First-principles data

formula; symmetry; experiment; functional; remark; result
gadolinia; P-4m2; "Gd2O3 (C2/m): Debye temperature = 362 K (polycrystal, from elastic constants, sonic resonance); Gd2O3 (cubic, Ia-3): Poisson's ratio = 0.276 (293 K)"; PET-OMat-S (machine-learned potential); -; "c44 27.47 GPa; isotropic Poisson ratio (VRH) 0.317; aggregate compressional wave velocity VP 4.702 km/s; polycrystalline transverse sound velocity 2.435 km/s; θD^el 318.1 K"
BiNbO6Pb2; Pmm2; -; DFT (PBE); doubtful; hole effective mass mh* harmonically averaged over directions 1.459 mₑ
FeNi3S8; R-3; -; PET-OMat-S (machine-learned potential); -; heat of formation -0.3 eV per atom
AgCu3Ni2; Pm; -; DFT (PBEsol); -; mean atomic volume 12 A^3/atom